First-principles data

With vdW-DF-cx, we obtain for hexagonal Li3P (space group P63/mmc) a volume per atom of 15.2 Å³/atom. As measured, it has a volume of 14.63 Å³/atom (167 K, diffraction).
Calculations on CsNa2NbO4 (space group I-42m) (-1% biaxial strain in the (001) plane) with DFT-PBEsol yield a volume per atom of 17.5 Å³/atom.
Calculations on Mg5O6Zn (space group P4/mmm) with DFT-r2SCAN yield a volume per atom of 9.3 Å³/atom.
With WC, we obtain for CuLiS (space group P63/mmc) a volume per atom of 14.4 Å³/atom.
With MACE-MPA-0 (machine-learned potential), we obtain for Br5MoORb2 (space group I4mm) (remark: doubtful: it relaxed to a cell whose proportions differ from the given one's by over 8%) a volume per atom of 33.0 Å³/atom.
Calculations on As2In4NP (space group P3m1) with DFT-PBEsol yield a volume per atom of 24.1 Å³/atom.
Calculations on rock-salt TaC (space group Fm-3m) (+4.5% uniaxial strain along [110]) with r2SCAN+SOC yield a volume per atom of 11.3 Å³/atom. As measured, unstrained TaC (Fm-3m) has a volume of 11.04 Å³/atom (diffraction).
Calculations on Pb3SnSe3Te (space group R3m) (-1% biaxial strain in the (0001) plane) with GFN1-xTB (tight binding) yield a volume per atom of 25.8 Å³/atom.
Calculations on CuLa2Pt (space group Amm2) (-3.6% biaxial strain in the (100) plane) with DFT-HSE06 yield a volume per atom of 24.8 Å³/atom.
Calculations on GeNi2Ru2Si (space group P4mm) with DFT-HSE06 yield a volume per atom of 12.6 Å³/atom.
With DFT-r2SCAN, we obtain for Ni4ScZn (space group F-43m) a volume per atom of 12.5 Å³/atom.
Calculations on HfRu2Ti (space group P4/mmm) with DFT-HSE06 yield a volume per atom of 15.6 Å³/atom.
Calculations on 1T-hafnium(IV) sulfide (space group P-3m1) (at 2 GPa) with r2SCAN+D3(BJ) yield a volume per atom of 21.2 Å³/atom.
Calculations on AuBiOTe (space group Cmme) (at 1.5 GPa) with vdW-DF3-opt1 yield a volume per atom of 21.2 Å³/atom.
Calculations on BGa3N2P2 (space group P3m1) with AM05 yield a volume per atom of 13.5 Å³/atom.
Calculations on rubidium tellurite (Rb2TeO3) (space group P321) with r2SCAN-L yield a volume per atom of 22.7 Å³/atom. As measured, Rb2TeO3 (C2/m) has a volume of 22.73 Å³/atom (diffraction).
Calculations on In2Ni2Sr (space group I4/mmm) with DFT (LDA) yield a volume per atom of 19.6 Å³/atom.
With DFT-PBEsol, we obtain for LaLuS3 (space group Cmcm) a volume per atom of 22.7 Å³/atom.
With PET-OMat-S (machine-learned potential), we obtain for MnO6SnSr2 (space group I4/m) (-2.4% biaxial strain in the (001) plane) a volume per atom of 12.2 Å³/atom.
With HSEsol+SOC, we obtain for Cs2GeP2 (space group Ibam) (-2.4% biaxial strain in the (100) plane) a volume per atom of 32.2 Å³/atom.
Calculations on SSb2SeTe (space group P21/m) with PET-OMat-S+D3(BJ) (machine-learned potential) yield a volume per atom of 27.6 Å³/atom.
With vdW-DF-C09, we obtain for YNiMnZn (space group R3m) a volume per atom of 17.0 Å³/atom.
With DFT-PBEsol, we obtain for Al2Pd3 (space group I4/mmm) a volume per atom of 14.1 Å³/atom.
Calculations on BCNb2 (space group Amm2) with WC yield a volume per atom of 10.7 Å³/atom.
With DFT-r2SCAN, we obtain for ScCuOS (space group P4/nmm) a volume per atom of 13.6 Å³/atom.
With DFT-PBEsol, we obtain for Al4CO4 (space group Cmc21) (+1.5% uniaxial strain along [001]) a volume per atom of 12.6 Å³/atom. Experimentally, unstrained Al4CO4 (Cmc21) has a volume of 12.46 Å³/atom (diffraction).
Calculations on Co4Cu5 (space group I4/mmm) with DFT-HSE06 yield a volume per atom of 12.3 Å³/atom.
Calculations on AlIn2N3 (space group P3m1) (-0.5% uniaxial strain along [0001]) with DFT-r2SCAN yield a volume per atom of 13.8 Å³/atom.
Calculations on Ti3Al3Si2C4 (space group P-3m1) with mBEEF yield a volume per atom of 11.8 Å³/atom.
With SevenNet-l3i5 (machine-learned potential), we obtain for BaRhSiO6 (space group P312) a volume per atom of 14.1 Å³/atom.
Calculations on AlCTa2 MAX phase (space group P63/mmc) (-2.4% biaxial strain in the (10-10) plane) with PET-OMAD-S (machine-learned potential) yield a volume per atom of 13.7 Å³/atom.
Calculations on Ga2AlP2As (space group Imm2) (+3% biaxial strain in the (010) plane) with GFN1-xTB (tight binding) yield a volume per atom of 23.3 Å³/atom.